First-principles data

When tetragonal CuTlSe2 in I-42d is calculated with vdW-DF2, the lattice parameter a is 6.180 Å and the unit cell dimension c is 12.458 Å. Experiment gives it a = 5.844, c = 11.65 Å (chalcopyrite, L.T., 298 K).
When rock-salt LiF is calculated with HSE06, the lattice parameter a is 4.010 Å. As measured, it has a = 4.02 Å (sodium chloride structure, 298 K).
We ran BLYP on orthorhombic SnGaKSe4 in I222 and found that its lattice parameter a is 6.684 Å, its b is 8.938 Å and its unit cell dimension c is 8.814 Å.
When NaCl-type NdN is calculated with optB86b-vdW, the lattice parameter a is 5.137 Å. Measurements on it find a = 5.14 Å (NaCl type).
We ran MS2 on monoclinic Ga2S3 in Cc and found that its lattice parameter a is 11.287 Å, its b is 6.470 Å, its unit cell dimension c is 7.053 Å and its beta is 121.04 degrees. As measured, it has a = 11.121, b = 6.409, c = 7.012 Å (powder, synchrotron X-ray diffraction, on the paper's own axes).
When BiSbTeSe2 in R3m is calculated with PBE+D3, the lattice parameter a is 4.166 Å and the unit cell dimension c is 28.920 Å. When BiSbTeSe2 (R3m) is measured, a = 4.16, c = 29.41 Å (powder XRD of crushed crystals).
When tetragonal HgF in I4/mmm is calculated with HSE06, the lattice parameter a is 3.838 Å and the unit cell dimension c is 10.861 Å. When HgF (I4/mmm) is measured, a = 3.66, c = 10.9 Å (calomel type (D3_1)).
When 1T-HfTe2 in P-3m1 is calculated with LDA, the lattice parameter a is 3.836 Å and the unit cell dimension c is 6.510 Å. Experiment gives HfTe2 (P-3m1) a = 3.95, c = 6.69 Å (1T).
We ran PBE on Tl2Hg3S4 in C2/c (remark: it relaxed far from the starting structure) and found that its lattice parameter a is 12.115 Å, its b is 6.765 Å, its unit cell dimension c is 13.791 Å and its beta is 109.32 degrees.
We ran r²SCAN+rVV10 on alpha-Rh2O3 and found that its lattice parameter a is 5.129 Å and its unit cell dimension c is 13.813 Å. Measurements on Rh2O3 (R-3c) find a = 5.11, c = 13.82 Å (corundum type).
When C15 Co2Zr in Fd-3m is calculated with PBEsol, the lattice parameter a is 6.803 Å. In experiments on it, a = 6.9 Å (C15).
When orthorhombic In2Ba2Se5 in Pbca is calculated with HSE06, the lattice parameter a is 12.390 Å, the b is 13.808 Å and the unit cell dimension c is 13.337 Å. When In2Ba2Se5 (Pbca) is measured, a = 12.225, b = 13.657, c = 13.182 Å (diffraction, on the paper's own axes).
We ran r²SCAN+rVV10 on GdAl2 in Fd-3m and found that its lattice parameter a is 7.868 Å. In experiments on it, a = 7.906 Å (Cu2Mg type).
We ran r²SCAN+rVV10 on cubic SnNbNi2 in Fm-3m and found that its lattice parameter a is 6.130 Å. Experimentally, SnNbNi2 (Fm-3m) has a = 6.157 Å (experimental value quoted from Waki et al.).
We ran r²SCAN on cubic MgO in Fm-3m and found that its lattice parameter a is 4.195 Å. Experiment gives it a = 4.213 Å (bulk).
We ran MS2 on monoclinic NaH3Se2O6 in P21/c and found that its lattice parameter a is 5.837 Å, its b is 4.947 Å, its unit cell dimension c is 11.547 Å and its beta is 118.12 degrees.
When defect chalcopyrite In2CdTe4 is calculated with vdW-DF2, the lattice parameter a is 6.570 Å and the unit cell dimension c is 13.084 Å. When In2CdTe4 (I-4) is measured, a = 6.205, c = 12.401 Å (X-ray diffraction).
When hcp Ru is calculated with PBE, the lattice parameter a is 2.722 Å and the unit cell dimension c is 4.291 Å. As measured, it has a = 2.7, c = 4.27 Å (hcp, 298 K).
When bcc Li is calculated with LDA, the lattice parameter a is 3.362 Å. As measured, it has a = 3.5 Å (bcc, 298 K).
When orthorhombic InGdBa2Se5 in Cmc21 is calculated with vdW-DF-cx, the lattice parameter a is 4.277 Å, the b is 18.652 Å and the unit cell dimension c is 13.187 Å. Experiment gives it a = 4.269, b = 18.79, c = 13.269 Å (153 K, diffraction, on the paper's own axes).
When almandine (Al2Fe3Si3O12) is calculated with LAK, the lattice parameter a is 11.583 Å. When it is measured, a = 11.512 Å (almandine, 100 K).
When orthorhombic SnGa2GeS6 in Fdd2 is calculated with B3LYP, the lattice parameter a is 7.403 Å, the b is 46.957 Å and the unit cell dimension c is 12.253 Å. Experimentally, it has a = 7.229, b = 45.366, c = 11.607 Å (298 K, diffraction, on the paper's own axes).
We ran r²SCAN-L on D022 VNi3 in I4/mmm and found that its lattice parameter a is 3.516 Å and its unit cell dimension c is 7.177 Å. In the lab, it shows a = 3.522, c = 7.184 Å (diffraction).
When Bi12GeO20 in I23 is calculated with PBE+D3, the lattice parameter a is 10.178 Å. Measurements on it find a = 10.146 Å (body-centred cubic).